{"formula": "NaGeI3", "sg": "R3m", "xc": "HSE06@PBE", "calculated smallest valence-to-conduction band gap at the same k-point [eV]": 1.460}
{"formula": "Ta2O5", "sg": "I4/mmm, #139", "case": "at 7.5 gigapascals", "xc": "HSE06@PBE", "calculated smallest valence-to-conduction band gap at the same k-point [eV]": 3.605, "experiment": "Ta2O5 (Amm2) at ambient pressure: band gap = 4.0 eV (powder, diffuse reflectance)"}
{"formula": "HfPtS4", "sg": "P2/m, #10", "case": "-1.5% uniaxial deformation along [100]", "xc": "HSE06@PBE", "calculated smallest valence-to-conduction band gap at the same k-point [eV]": 1.798}
{"formula": "alpha-Si3N4", "xc": "PBE", "calculated smallest valence-to-conduction band gap at the same k-point [eV]": 4.802, "experiment": "optical gap = 5.6 eV (powder, diffuse reflectance edge)"}
{"formula": "SnSiC2", "sg": "P-4m2", "xc": "PBE0", "calculated smallest valence-to-conduction band gap at the same k-point [eV]": 3.562}
{"formula": "wurtzite BP", "sg": "P63mc, #186", "xc": "GFN1-xTB (tight binding)", "calculated smallest valence-to-conduction band gap at the same k-point [eV]": 2.622, "experiment": "BP (F-43m): smallest direct gap = 4.25 eV (film, photo- and electroreflectance)"}
{"formula": "ordered Ge0.5Si2.5N4", "sg": "Pm, #6", "case": "+3% biaxial strain parallel to (001)", "xc": "SCAN", "calculated smallest valence-to-conduction band gap at the same k-point [eV]": 4.384}
{"formula": "GaSe", "sg": "C2/m", "xc": "HSE06@PBE", "calculated smallest valence-to-conduction band gap at the same k-point [eV]": 2.185, "experiment": "GaSe (mixed γ-ε): smallest direct gap = 2.13 eV (single crystal, 1.5 K, at zone centre, mixed γ-ε stacking, exciton series fit)"}
{"formula": "ordered CdS0.875Se0.125", "sg": "P3m1, #156", "xc": "HSE06@PBE", "calculated smallest valence-to-conduction band gap at the same k-point [eV]": 1.728}
{"formula": "CsRbClI", "sg": "P4mm, #99", "case": "(001)-plane biaxial strain: -3.6%, cell clamped out of plane", "xc": "r²SCAN", "calculated smallest valence-to-conduction band gap at the same k-point [eV]": 4.875}
{"formula": "K2TaNbO6", "sg": "P4/mmm, #123", "case": "-0.5% biaxial strain parallel to (110)", "xc": "HSE06@PBE", "calculated smallest valence-to-conduction band gap at the same k-point [eV]": 3.870}
{"formula": "Ta2NbVO10", "sg": "Pm, #6", "case": "+1.5% uniaxial deformation along [001]", "xc": "PBEsol", "calculated smallest valence-to-conduction band gap at the same k-point [eV]": 1.641}
{"formula": "2H-SiC", "sg": "P63mc, #186", "xc": "GW (G0W0 from PBEsol)", "calculated smallest valence-to-conduction band gap at the same k-point [eV]": 4.987, "experiment": "SiC (cubic, F-43m): smallest direct gap = 6.0 eV (300 K)"}
{"formula": "Sr2ZrHfO6", "sg": "Amm2", "xc": "AM05", "calculated smallest valence-to-conduction band gap at the same k-point [eV]": 3.769}
{"formula": "HfSnO4", "sg": "P4/mmm, #123", "case": "at 8 gigapascals", "xc": "r²SCAN", "calculated smallest valence-to-conduction band gap at the same k-point [eV]": 1.682}
{"formula": "Al4MgZnO8", "sg": "F-43m, #216", "case": "+1% biaxial strain parallel to (111)", "xc": "HSE06@PBE", "calculated smallest valence-to-conduction band gap at the same k-point [eV]": 5.921}
{"formula": "InGaAl3N5", "sg": "R3m, #160", "case": "-1% biaxial strain parallel to (0001)", "xc": "PW91", "calculated smallest valence-to-conduction band gap at the same k-point [eV]": 1.273}
{"formula": "ordered AlP0.25As0.75", "sg": "P-43m, #215", "case": "+1% uniaxial deformation along [001]", "xc": "PBEsol", "calculated smallest valence-to-conduction band gap at the same k-point [eV]": 1.188}
{"formula": "rock-salt CaS", "sg": "Fm-3m", "xc": "HSE06", "calculated smallest valence-to-conduction band gap at the same k-point [eV]": 4.531, "experiment": "smallest direct gap = 5.3 eV"}
{"formula": "Pb4S2SeTe", "sg": "P2/m", "case": "-1.5% biaxial strain in the (001) plane, other dimensions held", "xc": "LDA", "remark": "doubtful: the gap is so narrow that the bands may be crossed or inverted", "calculated smallest valence-to-conduction band gap at the same k-point [eV]": 0.110}
{"formula": "ordered Mg0.5Zn0.5O", "sg": "Pm, #6", "case": "(010)-plane biaxial strain: +2%, cell clamped out of plane", "xc": "PBE", "calculated smallest valence-to-conduction band gap at the same k-point [eV]": 1.663, "experiment": "Mg0.5Zn0.5O (alloy, P63mc): band gap = 4.5 eV (film)"}
{"formula": "Ag2AlInTe4", "sg": "I-4, #82", "xc": "PBE", "calculated smallest valence-to-conduction band gap at the same k-point [eV]": 0.534}
{"formula": "GeBi2Te4", "sg": "R-3m, #166", "case": "-2% biaxial strain parallel to (0001)", "xc": "HSE06", "calculated smallest valence-to-conduction band gap at the same k-point [eV]": 1.049, "experiment": "unstrained GeBi2Te4 (trigonal, R-3m): band gap = 0.19 eV"}
{"formula": "ordered Sc0.8Al0.2N", "sg": "R-3m, #166", "xc": "LDA", "remark": "doubtful: the gap is so narrow that the bands may be crossed or inverted", "calculated smallest valence-to-conduction band gap at the same k-point [eV]": 1.220}
{"formula": "GeSi2N4", "sg": "Cc, #9", "case": "-1.5% biaxial strain parallel to (001)", "xc": "HSE06@PBE", "calculated smallest valence-to-conduction band gap at the same k-point [eV]": 5.229}
{"formula": "SrAl2TiO6", "sg": "P4/mmm, #123", "xc": "PBEsol0", "calculated smallest valence-to-conduction band gap at the same k-point [eV]": 2.397}
{"formula": "ordered AlP0.4As0.6", "sg": "R3m, #160", "case": "+1% biaxial strain parallel to (0001)", "xc": "LDA", "calculated smallest valence-to-conduction band gap at the same k-point [eV]": 1.996}
{"formula": "BiInTe3", "case": "sheet", "xc": "HSE06@PBE", "calculated smallest valence-to-conduction band gap at the same k-point [eV]": 0.755}
{"formula": "cubic K2TeBr6", "sg": "Fm-3m", "xc": "vdW-DF-cx", "calculated smallest valence-to-conduction band gap at the same k-point [eV]": 1.982}
{"formula": "In3P2As", "sg": "Imm2", "xc": "GLLB-SC", "calculated smallest valence-to-conduction band gap at the same k-point [eV]": 0.600}
{"formula": "InAl2N3", "sg": "P3m1, #156", "xc": "LDA", "calculated smallest valence-to-conduction band gap at the same k-point [eV]": 1.116}
{"formula": "Al2CH2", "sg": "I-4m2", "xc": "HSE06@PBE", "calculated smallest valence-to-conduction band gap at the same k-point [eV]": 2.829}